DFT results

WC gives AuMn in #221 (remark: not the ground state; without LO-TO splitting) an ω$_{max}$(Γ) of 173 cm^-1.

DFT (PBE) predicts that Al$_{3}$AsSb$_{2}$ in #115 (+1.5% [001] uniaxial strain) has an avg. transverse strain ε$_{T}$ of -0.467 %.

DFT (PBEsol) predicts that vanadium monoselenide (VSe) in #63 has a mean atomic volume of 17 Å³/atom. Measurements on VSe (P63/mmc) find a volume of 16.59 Å³/atom (diffraction).

DFT (PBE) predicts that ordered Sc$_{0.8}$In$_{0.2}$N in #71 ((010) in-plane biaxial strain of +0.8%) has a hole effective mass (harmonic mean over directions) of 0.432 m_e, a strain energy of 1.586 meV/atom and an avg. in-plane stress (+ = tension) of 2.833 GPa.

PBE+D3(BJ) predicts that cinnabar (HgS) in P3221 (-2.25% biaxial strain in the (10-10) plane) has a c lattice constant of 9.297 Å, a ρ of 8.318 g/cc, a mean distance to the closest neighbouring atom of 2.411 Å, a minimum first-shell distance around S of 2.407 Å, a maximum first-shell bond length around sulfur of 2.416 Å and a lattice strain Δd/d$_{0}$ of the (10-10) planes of 2.060 %. Measurements on unstrained HgS (cinnabar, P3121) find a = 4.142, c = 9.49 Å. Measurements on unstrained HgS (red, hexagonal, P3121) find a density of 8.17 g/cm³ (298 K).

DFT (PBEsol) gives 1T-palladium diselenide (remark: doubtful: it includes the strain energy of another functional's geometry) an energy difference ΔE vs. the pyrite-type (Pa-3) polymorph of -32.34 meV/atom.

DFT (PBEsol) gives ordered Mg$_{0.2}$Zn$_{0.8}$S in #82 a heat of formation of -0.9 eV atom⁻¹.

GLLB-SC predicts that O in P3221 has a hole effective mass (harmonic mean over directions) of 3.745 m_e.

HSEsol gives potassium cobalt fluoride (KCoF$_{3}$) in #123 (-3% [100] uniaxial strain, lateral dimensions fixed) a highest spin magnetic moment among all atomic sites of 2.762 Bohr magnetons. Measurements on unstrained KCoF3 (P4/mmm) find an ordered moment of 3.33 μB (powder, for Co, neutron diffraction).

rVV10 predicts that CoPbH$_{3}$ in #63 (at a pressure of 4 GPa) has an a of 3.272 Å, a cell parameter along the b axis of 13.36 Å, a c lattice constant of 4.916 Å, a ρ of 8.321 g/cc, a mean distance to the closest neighbouring atom of 1.496 Å and a minimum first-shell distance around Co of 1.582 Å.

PET-OMat-S (machine-learned potential) predicts that Ni3AgCu2In2 in Pmm2 has a B$_{0}$ of 123 GPa.

SevenNet-l3i5 (machine-learned potential) gives Mo$_{4}$MnFeB$_{4}$ in #83 a mean atomic volume of 11 Å³/atom.